First-principles data

Calculations on the neutral Si vacancy in CaGa₂SiN₄ (space group #121) (32-atom cell) with GW (G₀W₀@r2SCAN) yield a theoretical widest band gap in the vicinity of the Fermi level of 1.171 eV and a theoretical energy separation between the highest filled and lowest empty states of 1.171 eV.
Calculations on Ga on the Sn site in HfSnO₄ (space group #113) (1 in 4) with hybrid DFT (HSE06) yield a theoretical widest band gap in the vicinity of the Fermi level of 3.809 eV, a theoretical energy separation between the highest filled and lowest empty states of 0.502 eV and a maximum spin magnetic moment on a single atom of 0.342 Bohr magnetons.
Measurements on undoped Lu2SiO5 (C2/c) find an optical gap of 6.6 eV (8 K). Calculations on Mn substituting for Si in Lu2SiO5 (space group P21/c) (1 in 4) with DFT (PBEsol) (remark: doubtful) yield a theoretical widest band gap in the vicinity of the Fermi level of 0.753 eV.
With DFT (r2SCAN), we obtain for a neutral H interstitial in BaTiF₅ (space group #15) (42-atom cell) a theoretical widest band gap in the vicinity of the Fermi level of 2.496 eV and a theoretical energy separation between the highest filled and lowest empty states of 0.000 eV.
With r2SCANh, we obtain for Ga on the Zn site in CsRb₃Zn₂Sn₂ (space group #6) (1 in 8) (remark: doubtful) a theoretical widest band gap in the vicinity of the Fermi level of 0.638 eV and a theoretical energy separation between the highest filled and lowest empty states of 0.638 eV.
Calculations on H on the O site (site 2 of 3) in CaSeO₃ (space group #14) (1 in 24) with hybrid DFT (HSE06) yield a theoretical widest band gap in the vicinity of the Fermi level of 2.067 eV, a theoretical energy separation between the highest filled and lowest empty states of 1.872 eV, a net magnetic moment of the simulation cell (spin only) of 1 Bohr magnetons and a maximum spin magnetic moment on a single atom of 0.227 Bohr magnetons.
Experiment gives undoped CaF2 (fluorite, Fm-3m) a band gap of 12.2 eV (low temperature). With AM05, we obtain for Zn substituting for Ca in CaF2 (space group Fm-3m) (1 in 8) a theoretical widest band gap in the vicinity of the Fermi level of 6.357 eV and a theoretical energy separation between the highest filled and lowest empty states of 6.357 eV.
With HSE06@PBE, we obtain for a neutral H interstitial in antifluorite Li₂S (space group #225) (48-atom cell) (remark: doubtful) a theoretical widest band gap in the vicinity of the Fermi level of 1.904 eV.
Calculations on Te on the I site (6-fold site) in AgHgSI (space group #51) (1 in 8) with sX-LDA yield a theoretical widest band gap in the vicinity of the Fermi level of 1.234 eV, a theoretical energy separation between the highest filled and lowest empty states of 0.189 eV, a net magnetic moment of the simulation cell (spin only) of 1 Bohr magnetons and a maximum spin magnetic moment on a single atom of 0.512 Bohr magnetons.
With hybrid DFT (HSE06), we obtain for a neutral S-on-Pb antisite defect (site 1 of 3) in Pb₃Cd₃S₅Se (space group #1) (24-atom cell) a theoretical widest band gap in the vicinity of the Fermi level of 1.489 eV and a theoretical energy separation between the highest filled and lowest empty states of 1.489 eV.
Calculations on Pb3Hf2TiO9 (space group P3m1) with DD-r2SCANH yield a theoretical widest band gap in the vicinity of the Fermi level of 4.332 eV and a theoretical energy separation between the highest filled and lowest empty states of 4.332 eV.
As measured, undoped GaN (zincblende, F-43m) has a band gap of 3.23 eV (direct, modulated photoreflectance). With r2SCAN+D4, we obtain for the neutral N self-interstitial in zincblende GaN (32-atom cell) (remark: doubtful) a theoretical widest band gap in the vicinity of the Fermi level of 0.787 eV.